DFT results

| Crystal | Symmetry | System | Theory | Remark | Result | experiment |
|---|---|---|---|---|---|---|
| Cd4 Pb1 Te5 | R3m | - | HSE06 | - | calculated smallest direct gap 1.612 eV | - |
| Ga1 In1 O3 | Cmc2_1 | +0.75% strain applied along the [100] axis | HSE06+D3(BJ) | - | calculated smallest direct gap 3.454 eV; E_strained − E_unstrained 0.447 meV atom⁻¹; uniaxial stress (tension positive) 1.551 GPa | unstrained Ga1 In1 O3 (β-Ga2O3 type, C2/m): band gap = 3.3 eV (approximate) |
| Cs2 F6 Li1 Na3 | C2 | - | PBEsol | - | calculated smallest direct gap 5.907 eV | - |
| Hg1 Mg2 Te5 Zn2 | R3m | under 0.5 GPa pressure | MN12-SX | - | calculated smallest direct gap 1.439 eV | - |
| TlPbGaBr6 | P3 | - | r²SCANh | - | calculated smallest direct gap 3.341 eV | - |
| Bi1 Sb3 Te6 | Pm | - | SCAN+rVV10 | doubtful: the gap is so narrow that the bands may be crossed or inverted | calculated smallest direct gap 0.060 eV | Bi1 Sb3 Te6 (alloy, R-3m): band gap = 0.17 eV (FTIR absorption edge) |
| Ga2AlAs3 | P3m1 | +3.6% biaxial strain in the (0001) plane | HSE06 | - | calculated smallest direct gap 0.851 eV; E_strained − E_unstrained 29.93 meV atom⁻¹; mean in-plane normal stress in the tension-positive convention 5.442 GPa | - |
| La1 O4 Ta1 | I4_1/a | - | evGW@r²SCAN | - | calculated smallest direct gap 7.934 eV | - |
| C1 N4 Si2 | Aea2 | - | HSE06 | - | calculated smallest direct gap 5.864 eV | - |
| Li3 O4 P1 | I-42m | - | DD-r²SCANH | - | calculated smallest direct gap 11.19 eV | Li3 O4 P1 (Pnma): optical gap = 8.37 eV (single crystal, 78 K, optical absorption edge at K = 100 cm-1) |
| Ba3 Hf2 O9 Ti1 | P-3m1 | - | HSE06 | - | calculated smallest direct gap 4.410 eV | - |
| SrCaTe2 | P4/mmm | - | AM05 | - | calculated smallest direct gap 1.924 eV | - |
| Ga1 Lu1 O3 | R-3c | - | HISS | - | calculated smallest direct gap 6.907 eV; reciprocal of the direction-averaged inverse hole effective mass 1.402 mₑ | - |
| At6 F3 La1 Lu2 | Cm | - | HSE06+D3(BJ) | - | calculated smallest direct gap 2.981 eV; reciprocal of the direction-averaged inverse hole effective mass 0.422 mₑ; shear modulus (VRH average) 17.13 GPa; Young's modulus E in the Hill approximation 43.99 GPa; ν (Hill average) 0.284 | - |
| pyrochlore In2Ge2O7 | - | - | TM | - | calculated smallest direct gap 1.502 eV | In2Ge2O7 (C2/m): band gap = 4.43 eV |
| Au2 K1 Rb1 S1 Se1 | Amm2 | -0.5% isotropic strain within the (001) plane | PBEsol+SOC | - | calculated smallest direct gap 1.946 eV | - |
| Be1 S2 Te1 Zn2 | Imm2 | - | BEEF-vdW | - | calculated smallest direct gap 1.410 eV | - |
| Br3 Cs1 | R-3m | - | HISS | - | calculated smallest direct gap 4.049 eV | - |
| Bi2O2Se | I4/mmm | +3% biaxial strain in the (100) plane, other dimensions held | PBEsol | - | calculated smallest direct gap 1.030 eV | - |
| Mo1 O4 Zn1 | P2/c | -1.5% isotropic strain within the (100) plane | PBEsol | - | calculated smallest direct gap 2.223 eV | Mo1 O4 Zn1 (P2/c): optical gap = 3.17 eV (at an unstated temperature, by optical absorption, on a powder of microcrystals) |
| Be1 Mg3 S2 Se1 Te1 | Cm | [010] axis strained by +1.6%, remaining dimensions unchanged | r²SCAN | - | calculated smallest direct gap 3.148 eV | - |
| Cl2 Hf1 Te1 | R3m | - | HSE06 | - | calculated smallest direct gap 2.530 eV | - |
| Al1 Au1 S2 | Pccm | - | TASK | - | calculated smallest direct gap 2.812 eV | - |
| Hf1 S6 Sn1 Zr1 | R3 | under 2 GPa pressure | DSH | - | calculated smallest direct gap 2.042 eV | - |